Simulation summary

Within HSE06 hybrid DFT, Cu2RuSiSe4 (I-42m) is found to have a volume of 21.9 Å³/atom. C$_{3}$InSe$_{6}$Ta$_{6}$ (P$\bar{3}$1m, No. 162) was studied in r2SCAN meta-GGA, where its magnetic moment equals 0.00 μB/atom. Within r2SCAN meta-GGA, AlBa$_{2}$KO$_{4}$ (Pnma, No. 62) is found to have a density of 4.85 g/cm³, an energy above competing phases of -9 meV/atom and a cohesive energy of 5.28 eV/atom. Within r²SCAN+rVV10, the (0001) surface of CsY2Te3 (P63/mmc) is found to have a surface energy of 0.45 J/m2. Within r²SCAN+U, La15Ni9O32 (P1) (remark: the magnetic order is undecided) is found to have a magnetic moment of 0.16 μB/atom. Fe4AlSi3 (Im-3m) was studied in r2SCAN meta-GGA, where its bulk modulus equals 257 GPa. Sc12V8C19 (R-3m) was studied in DFT-LDA, where its magnetic moment equals 0.00 μB/atom. Within r2SCAN meta-GGA, NaTaSe2 (P63/mmc) is found to have a shear modulus of 46 GPa and a Young's modulus of 113 GPa. Within r2SCAN meta-GGA, BaTe4 (P21/c) is found to have a shear modulus of 7 GPa and a Young's modulus of 18 GPa. AgMgAlTe3 (C2221) was studied in HSE06 hybrid DFT, where its theoretical band gap equals 2.42 eV. Within r2SCAN meta-GGA, Cu$_{2}$IrZn (R3m, No. 160) is found to have a theoretical band gap of 0.00 eV. Within r2SCAN meta-GGA, the (110) AsS$_{3}$Sc$_{3}$ surface (Pm$\bar{3}$m, No. 221) is found to have a surface energy of 0.68 J/m2. AgMgPS$_{4}$ (Pc, No. 7) was studied in r²SCAN+rVV10, where its theoretical band gap equals 2.70 eV. the (11$\bar{2}$3) Cd$_{6}$HgTe$_{7}$ surface (R3, No. 146) was studied in r²SCAN+rVV10, where its surface energy equals 0.41 J/m2. O$_{3}$SiSn (P2$_{1}$/c, No. 14) was studied in HSE06 hybrid DFT, where its formation energy equals -2.21 eV/atom. RbKAgSeCl (Cmc21) was studied in r²SCAN+rVV10, where its magnetic moment equals 0.00 μB/atom. Within r²SCAN+rVV10, In$_{3}$Se$_{4}$ (R$\bar{3}$m, No. 166) is found to have a barrier to sliding of 1.66 meV/Å² and a barrier to sliding, at the harder gap if there are two of 1.66 meV/Å². Within r2SCAN meta-GGA, the (331) IrScTe surface (F$\bar{4}$3m, No. 216) is found to have a surface energy of 1.24 J/m2. Within HSE06 hybrid DFT, Al$_{3}$GaN$_{4}$ (Pm, No. 6) is found to have a theoretical least direct gap of 4.95 eV, a theoretical band gap with spin-orbit coupling of 4.95 eV, a density of 4.04 g/cm³ and an energy above competing phases of 4 meV/atom. As measured, Al0.75Ga0.25N (alloy, wurtzite, P63mc) has a band gap of 5.25 eV (film, 300 K, deep-UV photoluminescence). As measured, Al3GaN4 (alloy, P63mc) has a band gap of 5.2 eV (film, doped, 295 K, photoluminescence). the (411) Ir$_{8}$Ta surface (I4/mmm, No. 139) was studied in r2SCAN meta-GGA, where its work function equals 5.09 eV. The (001) surface of ScHf6Zr3N12 (P2/m) was studied in DFT-LDA, where its surface energy equals 1.61 J/m2. Na replacing Ca (Na$_\text{Ca}$) in Ca$_{3}$CdO$_{4}$ (I4/mmm, No. 139) was studied in the study of a defect (r²SCAN, against HSE06's band edges, with one trapped carrier's self-interaction removed), where its defect's formation energy in mid-gap, under the growth that favours it equals -0.48 eV. ScOF (P4/mmm) was studied in r²SCAN+rVV10, where its formation energy equals -3.95 eV/atom. Within r2SCAN meta-GGA, BrC$_{8}$Sc$_{6}$Ta$_{3}$ (P$\bar{3}$m1, No. 164) is found to have a surface energy of the lowest termination of the easiest face of 0.29 J/m² and a work function of the lowest termination of the easiest face of 4.31 eV.